Simulation summary

At the r2SCAN level, Zr₂Ti₅Ni₂Al (space group P4/mbm) shows a Fermi-level DOS projected onto Zr 4d orbitals (per eV per Zr atom) of 1.01, a Fermi-level DOS projected onto Ti 3d orbitals (per eV per Ti atom) of 0.92, a Fermi-level DOS projected onto Ni 3d orbitals (per eV per Ni atom) of 0.27 and a Fermi-level DOS projected onto Al 3p orbitals (per eV per Al atom) of 0.32. According to r2SCAN, ScCu2AgGa2 (space group P-3m1) has an EFG Vzz (Sc) of -1.83 ×10²¹ V/m², an electric field gradient asymmetry η at the scandium nucleus of 0.00, a magnitude of e²qQ/h at the Sc site of 9.75 MHz, a frequency of the uppermost Sc NQR line of 2.09 MHz, an EFG Vzz (Cu) of 2.67 ×10²¹ V/m² and an electric field gradient asymmetry η at the copper nucleus of 0.00. According to r2SCAN shifted to the HSE06 gap, EuSi(PO₄)₂ (space group C2/m) has a n(589 nm) at 3° from the a axis of 1.65, a refractive index along the b axis at 589 nm of 1.65 and a refractive index n for 589 nm light polarised almost normal to the a–b plane of 1.67. According to r2SCAN, Ca₅AgAu₂ (space group I4/mcm) has a hyperbolic bandwidth of 0.00 eV and an average interband ε₂ between 800 and 2500 nm of 37. At the r2SCAN level, SmMgPd (space group P-62m) shows a wavelength of the reflectance dip of 410 nm and a reflectance at the dip minimum of 42 %. According to r2SCAN, Cu₅ZnO₈ (space group F4̄3m) has a net magnetic moment μ of 0.00 Bohr magnetons per atom. At the r2SCAN+rVV10 level, C₇H₁₁ClN₂O₂S (space group P1̄) shows a density of states effective mass for electrons of 14 m0, an effective conduction band density of states (300 K) of 1.3e+21 per cm³, a splitting between the lowest and second-lowest conduction bands of 0.02 eV, a hole effective mass of 4.1 m0, a valence-band density-of-states effective mass of 4.6 m0 and a NV (300 K) of 2.4e+20 per cm³. At the r2SCAN+rVV10 level, C₁₄H₂₆CdN₂O₁₂ (space group P1̄) shows a density of states effective mass for electrons of 7.5 m0, an effective conduction band density of states (300 K) of 5.2e+20 per cm³, a splitting between the lowest and second-lowest conduction bands of 0.64 eV, a hole effective mass of 19 m0, a valence-band density-of-states effective mass of 15 m0 and a NV (300 K) of 1.4e+21 per cm³. At the r2SCAN level, Ba₈AgAu₂P (space group P2/m) shows a net spin moment μS from a spin-orbit calculation of 0.06 μB per formula unit. According to r2SCAN, HfPd₄Pt₄ (space group I4/mmm) has a compression modulus of 218 GPa. According to r2SCAN+rVV10 shifted to the HSE06 gap, C₁₂H₁₀Li₂N₄O₁₀ (space group P2₁/m) has a refractive index extrapolated to infinite wavelength of 1.74, an optical dielectric constant of 3.04, an index of refraction at 589 nm of 1.78, a double refraction at long wavelengths of 0.421, a double refraction for 589 nm light of 0.462 and an Abbe no. of 27. According to r2SCAN, Cu₃ScS₃ (space group R3̄) has a density of states effective mass for electrons of 3.2 m0, an effective conduction band density of states (300 K) of 1.5e+20 per cm³, a splitting between the lowest and second-lowest conduction bands of 0.09 eV, a hole effective mass of 0.67 m0, a valence-band density-of-states effective mass of 1.3 m0 and a NV (300 K) of 3.6e+19 per cm³. According to r2SCAN+rVV10, C7H8MnO7 (space group P3221) has a compression modulus of 32 GPa. According to r2SCAN, La7Sc (space group Fm-3m) has a Fermi-level DOS projected onto La 5d orbitals (per eV per La atom) of 1.09, a Fermi-level DOS projected onto La 4f orbitals (per eV per La atom) of 0.14 and a Fermi-level DOS projected onto Sc 3d orbitals (per eV per Sc atom) of 1.60. At the r2SCAN level, Mg₂VRh₃ (space group Cmmm) shows a formation energy of -0.55 eV/atom. At the r2SCAN+U level, K₂NaNpO₄ (space group P2/m) shows an electron occupation of the 3p subshell per potassium atom of 5.9, an occupied K 3p band center relative to the valence band maximum of -13.79 eV, an electron occupation of the 6d subshell per neptunium atom of 1.6, an occupied Np 6d band center relative to the valence band maximum of -3.71 eV, an electron occupation of the 5f subshell per neptunium atom of 3.7 and an occupied Np 5f band center relative to the valence band maximum of -1.64 eV. According to r2SCAN, La₃Ga₂Si₄ (space group C2/m) has an ε1 at 633 nm of -1.9 and an ε2 at 633 nm of 17. At the r2SCAN+rVV10 level, Ta₂NiTe₅ (space group Cmcm) shows a wavelength of the reflectance dip of 400 nm and a reflectance at the dip minimum of 33 %. At the r2SCAN with spin–orbit coupling level, Hf₆CrGa₂ (space group P6̄2m) shows a MAE/V of 0.35 MJ/m³ and a magnetic anisotropy energy (MAE) of 0.38 meV per magnetic atom. At the r2SCAN level, Yb2SnTaO6 (space group C2/m) shows a magnetisation μ0M of 0.081 T and a spin polarization at the Fermi level of -100 %. According to HSE06, La₂AlN₃ (space group C2/c) has a computed Eg^dir of 2.62 eV and a bandgap calculated with spin–orbit coupling (SOC) of 2.56 eV. According to r2SCAN, TiRhPtSn (space group I4̄m2) has a net magnetic moment μ of 0.22 Bohr magnetons per atom. According to r2SCAN, Sc₃Rh₄ (space group R3̄) has a CIE L* of 76, an a* (CIELAB colour) of 5, a b* value of 5 and a chroma (C*ab) of 7. At the r2SCAN level, Zr5S8 (space group C2/m) shows a reflectance at a wavelength of 450 nm of 29 %, a reflectance at a wavelength of 550 nm of 19 %, a reflectance at a wavelength of 633 nm of 18 % and a reflectance at a wavelength of 650 nm of 20 %. According to r2SCAN, ScZrN₂ (space group P4/mmm) has a compression modulus of 242 GPa. At the r2SCAN+rVV10 level, La₁₀Os₂I₁₅ (space group P1̄) shows a depth of the other spin channel's band edge below the valence band maximum of 0.03 eV and an onset of opposite-spin states above the bottom of the conduction band of 0.01 eV. At the r2SCAN level, Nb₃Co₈Al (space group P3m1) shows a Fermi-level DOS projected onto Nb 4d orbitals (per eV per Nb atom) of 0.99, a Fermi-level DOS projected onto Co 3d orbitals (per eV per Co atom) of 1.13 and a Fermi-level DOS projected onto Al 3p orbitals (per eV per Al atom) of 0.32. At the r2SCAN+rVV10 level, Tl₂LaNpSe₄ (space group P2/m) shows an average atomic basin volume of thallium from Bader analysis of 31.8 Å³, an average atomic basin volume of lanthanum from Bader analysis of 22.1 Å³, an average atomic basin volume of neptunium from Bader analysis of 22.5 Å³ and an average atomic basin volume of selenium from Bader analysis of 34.7 Å³. At the r2SCAN+U level, ordered Sr₀.₅Ca₀.₅VO₃ (space group Pmc2₁) shows an average electron effective mass of 0.91 m0. At the r2SCAN+U level, Bi₂NiMnO₆ (space group C2/c) shows a TC of 154 K, a T_MFA of 227 K, a Weiss temperature of 202 K, a magnon bandwidth W of 104 meV, a spin wave stiffness parameter Dsw of 98 meV Å² and a magnetic exchange stiffness (Aex) of 1.7 pJ/m. Experiment gives Bi2NiMnO6 (C2) a Curie temperature of 140 K (bulk) and a Curie-Weiss temperature of 140 K (roughly, from the magnetic susceptibility, on a polycrystal). According to r2SCAN, Nb₂V₃Cr (space group R3̄m) (remark: metallic, and in good metals electrons carry most of the heat) has a bulk/shear modulus ratio of 3.14, a speed of sound (longitudinal) of 6.37 km/s, a transverse sound velocity of 3.01 km/s, a mean sound speed of 3.39 km/s, a Debye temperature (ΘD) of 411 K and a glass limit of κ_lat of 1.1 W/(m K). At the r2SCAN shifted to the HSE06 gap level, LiCu3O2 (space group Ibam) shows a refractive index extrapolated to infinite wavelength of 2.57, an optical dielectric constant of 6.63, an index of refraction at 589 nm of 2.89, a double refraction at long wavelengths of 0.159, a double refraction for 589 nm light of 0.320 and an optical absorption edge at 1 μm⁻¹ (direct transitions only) of 2.20 eV.